## gallium aluminum oxide GaAlO3 [R-3], (0001)-oriented surface, 13.4 Å thick
PBE0@PBE results
theoretical direct band gap: 6.057 eV
measured: GaAlO3 (alloy, R-3c): band gap 6.45 eV (film, XPS energy-loss onset)

## osmium selenide OsSe2 [Pa-3], V_Se^0, periodic cell with 24 atoms
DFT-PBEsol results
D(E) averaged from about 0.4 eV below to about 0.4 eV above E_F: 0.272 states/eV per atom

## AlIn2P2As [P3m1]
DFT (LDA) results
electron effective mass m*: 0.06 m_0

## CdSiP2 [R3m]
revPBE results
D(E) averaged from about 0.2 eV below to about 0.2 eV above E_F: 0.262 states/eV per atom
mean Fermi velocity ⟨v_F⟩: 3.492 10⁵ m/s

## TaNbRu6 intermetallic [P4/mmm], V_Ru^0 (next to 4 Nb and 8 Ru), periodic cell with 32 atoms
MS2 results
D(E) averaged from about 0.4 eV below to about 0.4 eV above E_F: 1.043 states/eV per atom

## SiPBr [C2]
HSE06@PBE results
theoretical band-gap energy: 1.7 eV

## TaWCN [Pmm2], Se substituting for C, 1 in 8
DFT-PBEsol results
lattice constant a: 2.878 Å
lattice parameter b: 2.954 Å
lattice constant c: 5.116 Å
avg. dopant–NN distance (6 neighbors): 2.372 Å
atomic volume change ΔΩ/Ω_0: 3.527 %

## barium scandium tantalum oxide Ba2ScTaO6 [Pmm2], Cl_O (site 1 of 5), 1-in-24 replacement
DFT-PBE results
remark: doubtful
total magnetization of the cell: 0.333 μ_B
maximum spin magnetic moment on a single atom: 0.103 μ_B

## orthorhombic RuB2, (100)-oriented surface, 11.4 Å thick
DFT-PBEsol results
E_vac − E_F: 5.1 eV

## antifluorite Li2Se [Fm-3m], (111) surface, 13.7 Å film
DFT-HSE06 results
theoretical band-gap energy: 4.0 eV

## SnSTe [Pm], sheet, 2 layers
DFT (LDA) results
remark: doubtful
E_vac − E_F: 5.8 eV

## V2RuCoGe2 [Pmn21], (100) surface, 5.7 Å film
DFT-r2SCAN results
E_vac − E_F: 4.6 eV